First-principles data

Crystal	Space group	Case	Functional	Remark	Result	experiment
BrClV	Cm, No. 8	+1% uniaxial strain along [100]	PBE+D3(BJ)	doubtful: the k-points may have missed a band edge, or a crossing of bands	calculated Eg 1.23 eV	-
Ca₂In₂O₅	C2/c, No. 15	-	SevenNet-l3i5 (machine-learned potential)	-	frequency of the lowest Γ-point optical mode (negative values denote imaginary frequencies) -177.3 1/cm	-
barium indium niobate	P4/mmm, No. 123	-	SevenNet-l3i5 (machine-learned potential)	-	second-order elastic constant C44 66.30 GPa; Poisson's ratio (Voigt–Reuss–Hill average) 0.260; longitudinal wave speed cL in a polycrystal 5.947 km s⁻¹; transverse wave speed cT in a polycrystalline solid 3.386 km s⁻¹; Debye temperature from elastic constants 454.0 K	-
W3VS4Se4	P-6m2	-	PBE+D3(BJ)	-	heat of formation -0.75 eV per atom	-
β-lutetium pyrosilicate	-	+2.4% uniaxial strain along [100]	PBE0@PBE	-	calculated min. direct gap 7.309 eV	unstrained Lu2Si2O7 (C2/m): optical gap 7.15 eV (10 K, exciton peak in synchrotron VUV luminescence excitation)
AsBaIPb	Pmm2, No. 25	-	PW91	doubtful: the gap is so narrow that the bands may be crossed or inverted	calculated Eg 0.12 eV	-
Al₃La₃N₂O₆	Cm, No. 8	-1.5% uniaxial strain along [010]	DFT (PBEsol)	-	mean atomic volume 14.8 Å³ per atom	-
CuO₂Sn	P4mm, No. 99	-	r2SCAN+D3(BJ)	-	ρ_calc 5.609 g/cm³; mean NN distance 2.003 Å; unit-cell edge length a 3.788 Å; c-axis length 4.420 Å; avg. NN distance at the Cu site (4 neighbors) 1.928 Å	-
rutile SnO2	P42/mnm	+0.75% uniaxial strain along [001]	revPBE	-	mean atomic volume 13.2 Å³ per atom	unstrained SnO2 (P42/mnm): volume 11.91 Å³/atom (diffraction)
cubic barium fluoride	-	-	PW91	-	mean atomic volume 20.4 Å³ per atom	volume 19.86 Å³/atom (diffraction)
ordered WS₀.₂₅Se₁.₇₅	P3m1, No. 156	+1% biaxial strain in the (0001) plane	PBE+D3(BJ)	-	unit-cell edge length a 3.292 Å; c-axis length 25.30 Å; ρ_calc 9.232 g/cm³; mean NN distance 2.519 Å; min. S–1NN distance 2.430 Å; maximum first-shell S–neighbour separation r_max 2.430 Å	-
ordered LiCl₀.₇₅Br₀.₂₅	R3̄m, No. 166	at 8 GPa	DFT (PBE)	-	mean atomic volume 15.1 Å³ per atom	-